Formula & Space group & System & Theory & Remark & Result & observed \\
\hline
intermetallic SrHg & Pm-3m & - & PBE+D3 & - & elastic constant C44 19.12 GPa; ν (Hill average) 0.260; speed of sound (longitudinal, polycrystalline) 2.620 km s⁻¹; aggregate shear-wave velocity VS 1.492 km s⁻¹; Debye characteristic temperature from elastic data 156.8 K & - \\
trigonal BaSi2 & P-3m1 & -4.5% biaxial strain in the (0001) plane, other dimensions held & DFT (PBE) & - & electronic density of states near the Fermi level (within about 0.2 eV) 0.314 states/eV per atom; mean Fermi velocity ⟨vF⟩ 5.690 10⁵ m/s; energy difference ΔE with respect to the unstrained lattice 53.55 meV atom⁻¹; ⟨σ∥⟩ (tension positive) -8.273 GPa & - \\
BaPbGe2O6 & P4/mmm & - & DFT (PBE) & doubtful: it includes the strain energy of another functional's geometry & enthalpy of formation -1.65 eV/atom & - \\
copper indium gallium oxide Cu2InGaO4 & P-3m1 & - & hybrid DFT (HSE06) & - & calculated band gap 1.87 eV & - \\
strontium lead tin oxide Sr2PbSnO6 & I4/m & P = 6 GPa & HSE06@PBE & - & calculated band gap 2.25 eV & - \\
Sc2InAlN4 & P2/m & - & DFT (r2SCAN) & doubtful: it includes the strain energy of another functional's geometry & enthalpy of formation -1.34 eV/atom & - \\
Li2CuTeS3I & Cm & - & WC & - & directionally averaged hole effective mass (harmonic mean) 0.746 m₀ & - \\
WReS3Te & P3m1 & - & PBE+D3(BJ) & - & enthalpy of formation -0.40 eV/atom & - \\
intermetallic Ru2PtNi & P2/m & - & DFT (PBEsol) & - & electronic density of states near the Fermi level (within about 0.2 eV) 1.527 states/eV per atom; mean Fermi velocity ⟨vF⟩ 3.019 10⁵ m/s & - \\
SrCd2P2 & P-3m1 & - & hybrid DFT (HSE06) & - & calculated minimum direct energy gap 1.662 eV & band gap = 1.29 eV (a direct gap, at 298 K, by photoluminescence, on a powder) \\
gold indium antimonide Au4In7Sb & Amm2 & P = 4 GPa & DFT (PBEsol) & - & cell length a 4.569 angstrom; length of lattice vector b 9.147 angstrom; lattice constant c 12.88 angstrom; ρ_calc 10.57 g/cm3; mean NN distance 2.776 angstrom; min. Sb–1NN distance 2.803 angstrom & - \\
Ta2NbTiC3 & R3m & at 10 GPa & DFT (PBEsol) & - & atomic volume 11.5 Å^3/atom & - \\
intermetallic Pt3Cd3Ga2 & Pmm2 & P = 8 GPa & DFT (PBEsol) & - & atomic volume 15.7 Å^3/atom & - \\
PtAsF & - & 2D slab & DFT (PBEsol) & without LO-TO splitting & highest Γ-point phonon frequency 343 cm⁻¹ & - \\
intermetallic MnFeNi2 & Pmmm & - & DFT (PBEsol) & not the ground state & cell length a 2.442 angstrom; length of lattice vector b 3.550 angstrom; lattice constant c 4.901 angstrom; ρ_calc 8.916 g/cm3; mean NN distance 2.442 angstrom; min. Fe–1NN distance 2.442 angstrom & - \\
NbRu3O8 & Cmmm & at 6 GPa & DFT (PBEsol) & - & atomic volume 10.5 Å^3/atom & - \\